DFT results

- tetragonal NdMg4Ga2(221) (P42/mnm): r2SCAN meta-GGA surface energy per unit area 0.9 J/m^2
- clinopyroxene MgGeO3 (C2/c): HSE06 hybrid DFT calculated smallest direct band-gap energy Eg,dir 4.73 eV; vs measured: MgGeO3 (Pbca): optical gap 5.68 eV (polycrystal, 295 K, diffuse reflectance)
- orthorhombic NaAlP2S6 (Fdd2): r2SCAN meta-GGA modulus of rigidity (G) 13 GPa, Young's modulus of elasticity 34 GPa
- tetragonal LiMgBN2 (I-4m2): r2SCANh E_form -1.1 eV/atom
- orthorhombic CoPd2Te2 (Ibam): r2SCAN meta-GGA incompressibility 99 GPa
- rhombohedral CaZrO3 (R3c): r2SCAN meta-GGA modulus of rigidity (G) 78 GPa, Young's modulus of elasticity 200 GPa; vs measured: CaZrO3 (Pnma): Young's modulus 180 GPa (ceramic)
- Y8As4S3 (C2/m): anisotropic Eliashberg theory in r2SCAN anisotropic Migdal–Eliashberg critical temperature Tc calculated with r²SCAN 0.2 K
- In2TeS4 (I4/m): evGW0 from r2SCAN Eg^dir (evGW₀) 3.05 eV
- tetragonal KCu4Se3 (P4/mmm): r2SCAN meta-GGA plasma energy ħω_p (r2SCAN) 2.26 eV, electrical resistivity of a square nanowire 8 nm wide at 300 K (r2SCAN) 86.8 μΩ cm, phonon-limited resistivity at 77 K from the Ziman formula (r2SCAN) 17.72 μΩ cm, r2SCAN Drude scattering time τ at 300 K 11.7 fs, phonon-limited temperature coefficient of resistivity α (r2SCAN, 300 K) 0.343 % per K, ρ_max/ρ_min over crystal directions in r2SCAN 4.47
- tetragonal RaSr3Zr4O12 (P4/mmm): r2SCANh E_form -3.6 eV/atom
- monoclinic PbNb2O6 (C2/c): HSE06 hybrid DFT calculated smallest direct band-gap energy Eg,dir 4.10 eV, calculated E_gap with SO coupling 4.03 eV, ρ 6.84 g/cm3, E_hull (compound itself excluded from the hull) -5 meV per atom; vs measured: PbNb2O6 (phase not stated): density 6.6 g/cm³ (298 K)
- Ag2SiO3 (P212121): DFT (PBEsol) average volume per atom 13 Å³ per atom; vs measured: volume 13.35 Å³/atom (diffraction)
- orthorhombic La3SbSe2 (Immm): r2SCAN, from the optical spectrum free-carrier plasma energy 4.34 eV
- β-Ti3Au: r2SCAN, for the best-conducting or the mean polarisation (remark: above a zero of ε1 at 0.45 eV that is too damped to count) energy of the lowest-lying plasmon mode for the most conducting or the mean polarization 13.78 eV
- BeGeP2 (I-42d): Boltzmann equation in r2SCAN Wigner coherence term as a fraction of the total lattice thermal conductivity at 300 K (r2SCAN, Boltzmann transport) 0.00 %, highest-to-lowest directional ratio of lattice thermal conductivity κl at 300 K obtained by solving the BTE with r2SCAN force constants 1.05, minimum principal component of κph(300 K) from the BTE at the r²SCAN level 66.38 W/m-K, mean relative spectral width of the phonon modes at 300 K from Boltzmann transport theory at the r²SCAN level 0.20 %, avg. lattice thermal conductivity (LTC) at 300 K with the r2SCAN meta-GGA 67.59 W/m-K
- cubic MgCu4In(110) (F-43m): r2SCAN meta-GGA work function 4.2 eV